r2SCAN+D4 predicts that ordered In0.5Ga0.5S (space group R3m) has a computed energy band gap of 1.38 eV.
GLLB-SC gives MgGeO3 (space group Cm) (+1% uniaxial strain along [100]) a computed energy band gap of 2.37 eV. In experiments on unstrained MgGeO3 (Pbca), the optical gap is 5.68 eV (polycrystal, 295 K, diffuse reflectance).
DFT (LDA) predicts that PbZrO3 (space group Amm2) has a computed energy band gap of 2.54 eV.
DFT-PBEsol gives alpha-Zn3P2 (space group P4_2/nmc) a computed energy band gap of 0.24 eV. As measured, it has a band gap of 1.5 eV (tetragonal, direct).
DFT (r2SCAN) gives ordered Ge0.8125Si0.1875 (space group P3m1) a computed energy band gap of 0.41 eV.
hybrid DFT (HSE06) gives B4 MgO (on the lattice of ZnO) a computed energy band gap of 5.31 eV. In experiments on unstrained MgO (phase not stated), the band gap is 7.8 eV (bulk value, approximate).
GW (G₀W₀@LDA) gives zinc-blende InP a computed energy band gap of 1.00 eV. Experiment gives it a band gap of 1.42 eV.
r2SCAN0 gives TiHfY2O7 (space group Cm) (at 5 GPa) a computed energy band gap of 5.43 eV.